Computed values

1. B₄BaO₇ (space group #5): G0W0 with the Bethe-Salpeter equation (from r²SCAN) (remark: estimated for the indirect exciton, with the direct one at 9.12 eV) calculated optical energy gap from BSE on top of G0W0 8.93 eV
2. KNa₂P (space group #225): G0W0 with the Wannier-Mott model (from r²SCAN) (remark: with the Wannier-Mott model standing in for that equation) calculated optical energy gap from BSE on top of G0W0 2.28 eV
3. Cl₄Cs₃Li (space group #38): G0W0 with the Bethe-Salpeter equation (from r²SCAN) calculated optical energy gap from BSE on top of G0W0 6.98 eV, G0W0-BSE energy of the first direct exciton 6.98 eV, calculated exciton binding energy E_b accounted for in the optical band gap 1.00 eV
4. CaBeSiO4 (space group P1): G0W0 with the Bethe-Salpeter equation (from r²SCAN) calculated optical energy gap from BSE on top of G0W0 7.72 eV, G0W0-BSE energy of the first direct exciton 7.79 eV, calculated exciton binding energy E_b accounted for in the optical band gap 0.76 eV
5. β-BBO (B₂BaO₄): G0W0 with the Bethe-Salpeter equation (from r²SCAN) calculated optical energy gap from BSE on top of G0W0 7.00 eV, G0W0-BSE energy of the first direct exciton 7.09 eV, calculated exciton binding energy E_b accounted for in the optical band gap 0.89 eV; vs measured: band gap 6.2 eV (β)
6. O₇P₂Ti (space group #205): G0W0 with the Bethe-Salpeter equation (from r²SCAN) calculated optical energy gap from BSE on top of G0W0 4.12 eV, G0W0-BSE energy of the first direct exciton 4.14 eV, calculated exciton binding energy E_b accounted for in the optical band gap 1.36 eV
7. O₂₃S₇Sc₄ (space group #1): G0W0 with the Bethe-Salpeter equation (from r²SCAN) calculated optical energy gap from BSE on top of G0W0 4.67 eV, G0W0-BSE energy of the first direct exciton 4.68 eV, calculated exciton binding energy E_b accounted for in the optical band gap 2.03 eV
8. Ba2ZrSnO6 (space group Fm-3m): G0W0 with the Bethe-Salpeter equation (from r²SCAN) calculated optical energy gap from BSE on top of G0W0 5.73 eV, G0W0-BSE energy of the first direct exciton 5.79 eV, calculated exciton binding energy E_b accounted for in the optical band gap 0.64 eV; vs measured: BaZr0.5Sn0.5O3 (alloy, Pm-3m): band gap 4.2 eV (UV-vis diffuse reflectance at room temperature)
9. Ba₂NO₃Ta (space group #63): G0W0 with the Bethe-Salpeter equation (from r²SCAN) calculated optical energy gap from BSE on top of G0W0 1.95 eV, G0W0-BSE energy of the first direct exciton 1.95 eV, calculated exciton binding energy E_b accounted for in the optical band gap 0.31 eV
10. Br₃KMg (space group #6): G0W0 with the Bethe-Salpeter equation (from r²SCAN) calculated optical energy gap from BSE on top of G0W0 6.06 eV, G0W0-BSE energy of the first direct exciton 6.10 eV, calculated exciton binding energy E_b accounted for in the optical band gap 0.81 eV
11. Cl₃GeNa (space group #148): G0W0 with the Bethe-Salpeter equation (from r²SCAN) calculated optical energy gap from BSE on top of G0W0 5.21 eV, G0W0-BSE energy of the first direct exciton 5.21 eV, calculated exciton binding energy E_b accounted for in the optical band gap 0.78 eV
12. BaSi2O5 (space group Pmn21): G0W0 with the Bethe-Salpeter equation (from r²SCAN) (remark: estimated for the indirect exciton, with the direct one at 7.21 eV) calculated optical energy gap from BSE on top of G0W0 7.04 eV